DFT results

With HSEsol, we obtain for Sr2GeSiP4 [I-4] a calculated VBM–CBM gap of 1.54 eV. With r2SCAN+rVV10, we obtain for InGeSe [#166] a calculated VBM–CBM gap of 0.40 eV. With hybrid DFT (HSE06), we obtain for ScGeH3CO3 [#148] a calculated VBM–CBM gap of 5.59 eV. Calculations on GdAg11GaAs3Se16 [#8] with r2SCAN+rVV10 yield a calculated VBM–CBM gap of 0.21 eV. With DD-r2SCANH with spin-orbit coupling, we obtain for MgMoTeO6 [#18] a calculated VBM–CBM gap of 5.01 eV. With DFT (r2SCAN), we obtain for CdCN2 [R-3m] a calculated VBM–CBM gap of 2.79 eV. With hybrid DFT (HSE06), we obtain for ZnGaIO6 [P42nm] a calculated VBM–CBM gap of 2.58 eV. With r2SCAN+rVV10, we obtain for La4PoTe5 [#26] a calculated VBM–CBM gap of 0.37 eV. Calculations on SrTm2O4 [#63] with hybrid DFT (HSE06) (remark: 4f levels left out) yield a calculated VBM–CBM gap of 4.81 eV. Calculations on W24N47F [#5] with r2SCANh yield a calculated VBM–CBM gap of 0.95 eV. With hybrid DFT (HSE06), we obtain for LiCuAl2S4 [#82] a calculated VBM–CBM gap of 3.62 eV. Calculations on sulvanite-type Cu3TaSe4 [#215] with DD-r2SCANH with spin-orbit coupling yield a calculated VBM–CBM gap of 2.66 eV. Measurements on it find a band gap of 2.35 eV. Calculations on La4Pd2ThTe8 [C2] with hybrid DFT (HSE06) yield a calculated VBM–CBM gap of 1.04 eV. With DFT (r2SCAN), we obtain for ZnGa2SnN4 [#36] a calculated VBM–CBM gap of 1.21 eV. With DFT (PBEsol), we obtain for CaScSe2 [#166] a calculated VBM–CBM gap of 0.00 eV. With DFT (r2SCAN), we obtain for Rb2Zn3Sn2S8 [Cccm] a calculated VBM–CBM gap of 2.31 eV.